r2SCAN, of the electrons alone, at long wavelengths predicts that chalcopyrite lithium indium ditelluride has a birefringence Δn of 0.081 and an index of refraction (n) of 2.537.
r2SCAN+U, of the electrons alone, at long wavelengths predicts that alpha-divanadium pentoxide has a birefringence Δn of 0.507 and an index of refraction (n) of 2.220. When V2O5 (Pmmn) is measured, the refractive index is 2.42.
HSE06, on the structure from r2SCAN+U, of the electrons alone, at long wavelengths gives LiMo2O4 (Imma) a birefringence Δn of 0.170 and an index of refraction (n) of 2.463.
r2SCAN0, of the electrons alone, at long wavelengths gives Sc₃AlO₆ (R3̄, #148) a birefringence Δn of 0.014 and an index of refraction (n) of 1.895.
HSE06, of the electrons alone, at long wavelengths predicts that calcio-olivine (calcium orthosilicate) has a birefringence Δn of 0.020 and an index of refraction (n) of 1.645. Experimentally, Ca2SiO4 (Pnma) has a size of the birefringence of 0.012 (γ) and a refractive index of 1.645 (γ (shannonite), at 589 nm, middle principal value).
r2SCAN, of the electrons alone, at long wavelengths gives Mg₂ZnS₃ (Cc, #9) a birefringence Δn of 0.010 and an index of refraction (n) of 2.061.
r2SCANh, of the electrons alone, at long wavelengths predicts that PbSb2O6-type calcium metaantimonate has a birefringence Δn of 0.169 and an index of refraction (n) of 1.798.
r2SCAN, of the electrons alone, at long wavelengths predicts that RbNaO (P4/nmm, #129) has a birefringence Δn of 0.024 and an index of refraction (n) of 1.764.
HSEsol, of the electrons alone, at long wavelengths gives Ba2ZnO2I2 (C2/m) a birefringence Δn of 0.076 and an index of refraction (n) of 1.992.
HSE06, of the electrons alone, at long wavelengths predicts that epsilon-silver vanadium oxide has a birefringence Δn of 0.195 and an index of refraction (n) of 2.250.
r2SCAN0, of the electrons alone, at long wavelengths predicts that K₂Al₂Sb₂O₇ (P3̄m1, #164) has a birefringence Δn of 0.094 and an index of refraction (n) of 1.684.
HSE06, of the electrons alone, at long wavelengths predicts that Rb₂TiO₃ (rubidium metatitanate) (Cmce, #64) has a birefringence Δn of 0.018 and an index of refraction (n) of 1.648.
r2SCAN, of the electrons alone, at long wavelengths predicts that fluorite calcium difluoride has a birefringence Δn of 0.000 and an index of refraction (n) of 1.483. Measurements on CaF2 (Fm-3m) find a refractive index of 1.434 (at 589 nm). Measurements on CaF2 (Fm-3m) find a size of the birefringence of 0.0025 (evaporated film, from columnar microstructure, optic axis normal to film).
r2SCANh, of the electrons alone, at long wavelengths predicts that Ti₃GeO₈ (P2/m, #10) has a birefringence Δn of 0.261 and an index of refraction (n) of 2.377.
r2SCANh, of the electrons alone, at long wavelengths gives CaCdO₂ (P4/mmm, #123) a birefringence Δn of 0.006 and an index of refraction (n) of 2.079.
r2SCANh, of the electrons alone, at long wavelengths predicts that ZnAlON (Pmc2₁, #26) has a birefringence Δn of 0.068 and an index of refraction (n) of 1.999.